DFT results

Q: What does B3LYP give for Zn2SiO4 (R-3)?
A: The calculated band gap is 5.0 eV.
Measurements on Zn2SiO4 (R-3) find a band gap of 5.4 eV (willemite).

Q: What does HSE06+D3 give for PbCl2-type BaBr2?
A: The calculated band gap is 5.3 eV.

Q: What does G0W0@PBE give for In3Ru (P4_2/mnm, no. 136) (on the r2SCAN structure)?
A: The calculated band gap is 0.5 eV.

Q: What does DFT (PBEsol) give for ZnWO4 (P2/c)?
A: The calculated band gap is 2.9 eV.

Task: estimate the QSGW with the vertex result for beta-K2SO4-type Ba2SiO4 (on the r2SCAN structure).
Answer: calculated band gap 8.8 eV

Task: estimate the HSE06 with spin-orbit coupling result for wurtzite CdSe (P63mc) (on the r2SCAN+rVV10 structure).
Answer: calculated band gap 1.4 eV
Measurements on it find a band gap of 1.74 eV (hexagonal).

Task: estimate the r²SCAN, corrected for spin-orbit coupling result for chalcostibite CuSbS2 (Pnma, no. 62).
Answer: calculated band gap 0.9 eV
In experiments on it, the optical gap is 1.4 eV (taken as an indirect edge, at an unstated temperature, by diffuse reflectance, on a powder).

Task: estimate the HSE06 hybrid DFT result for BeAlSiO4(OH) (P21/c).
Answer: calculated band gap 7.5 eV

Q: What does vdW-DF2 give for antifluorite K2Te?
A: The calculated band gap is 1.8 eV.

Task: estimate the HSE06+D3 result for goslarite (ZnSO4·7H2O).
Answer: calculated band gap 6.9 eV

Task: estimate the B3LYP result for beta-SrCN2 (on the r2SCAN structure).
Answer: calculated band gap 4.7 eV

Task: estimate the G0W0@r²SCAN result for ZnSb2O6 (P42/mnm) (on the r2SCAN structure).
Answer: calculated band gap 3.2 eV
Experimentally, ZnSb2O6 (P42/mnm) has a band gap of 3.35 eV (powder, UV-vis diffuse reflectance).

Task: estimate the G0W0@r²SCAN, plus r²SCAN's shift by spin-orbit coupling result for Mg2GeSe4 (Pnma, no. 62) (on the r2SCAN structure).
Answer: calculated band gap 3.0 eV
In experiments on it, the band gap is 2.02 eV (orthorhombic, single crystal).

Q: What does HSEsol give for α-TeO2?
A: The calculated band gap is 4.2 eV.
Measurements on it find a band gap of 3.58 eV (powder, 295 K, diffuse reflectance).

Task: estimate the r²SCAN+U result for CuBaB2O5 (C2, no. 5).
Answer: calculated band gap 2.2 eV

Task: estimate the rev-vdW-DF2 result for In3AgK2Se6 (C2/c, no. 15).
Answer: calculated band gap 1.0 eV

Task: estimate the HSE06 hybrid DFT result for aragonite CaCO3 (Pnma, no. 62).
Answer: calculated band gap 6.3 eV

Q: What does DD-RSH-CAM with spin-orbit coupling give for ZnCaOS (P6_3mc, no. 186) (on the r2SCAN structure)?
A: The calculated band gap is 4.9 eV.
Experiment gives ZnCaOS (P63mc) a band gap of 3.7 eV (hexagonal).

Q: What does HSE06+D3 give for SnCdNa2S4 (C2, no. 5)?
A: The calculated band gap is 3.1 eV.

Q: What does HSE06+D3 give for tetragonal FeTe (P4/nmm, no. 129) (remark: D3 may have made this false)?
A: The calculated band gap is 1.0 eV.

Task: estimate the B3LYP result for LiBaB9O15 (R-3c).
Answer: calculated band gap 7.6 eV

Q: What does HSE06 hybrid DFT give for plattnerite (PbO2)?
A: The calculated band gap is 0.4 eV.
When it is measured, the optical gap is 1.7 eV (β).

Q: What does DD-r²SCANH with spin-orbit coupling give for c-Zr3N4 (I-43d, no. 220) (on the r2SCAN structure)?
A: The calculated band gap is 1.5 eV.
As measured, it has a band gap of 1.6 eV (cubic Th3P4 type, direct; spectroscopy combined with theory, soft X-ray spectroscopy).

Task: estimate the SCAN result for La4Cu6MnS10 (P-1).
Answer: calculated band gap 1.6 eV

Task: estimate the G0W0@r²SCAN result for SbTeI (C2/m, no. 12) (on the r2SCAN+rVV10 structure).
Answer: calculated band gap 1.4 eV
As measured, SbTeI (phase not stated) has an optical gap of 1.28 eV (in the basal plane, light polarised E perpendicular to c).

Task: estimate the B3LYP result for rock-salt YbAs.
Answer: calculated band gap 0.0 eV
As measured, YbAs (Fm-3m) has a band gap of 0 eV (a metal, no gap).

Task: estimate the LC-ωPBE result for NaSb (P2_1/c, no. 14) (on the r2SCAN+rVV10 structure).
Answer: calculated band gap 5.0 eV
Experiment gives it a band gap of 0.82 eV.

Task: estimate the r²SCAN0 result for FeCr2O4 (Fd-3m).
Answer: calculated band gap 4.3 eV
As measured, FeCr2O4 (Fddd) has a band gap of 2.5 eV (single crystal, 10 K, optical conductivity onset from reflectivity).

Task: estimate the HSE06+D3 result for NaH3Se2O6 (P2_1/c, no. 14).
Answer: calculated band gap 5.9 eV
When it is measured, the optical gap is 4.95 eV (α, single crystal, 293 K, optical absorption edge).

Q: What does HSEsol give for trirutile-type Ta2MgO6?
A: The calculated band gap is 4.5 eV.
When it is measured, the optical gap is 4.28 eV (at an unstated temperature, from the absorption edge in transmission, on a single crystal).

Task: estimate the r²SCAN+rVV10, corrected for spin-orbit coupling result for alpha-Mo3Bi2O12.
Answer: calculated band gap 2.6 eV
In the lab, it shows a band gap of 2.88 eV.

Q: What does r²SCAN-L give for YbCl2 (Pbca, no. 61)?
A: The calculated band gap is 1.2 eV.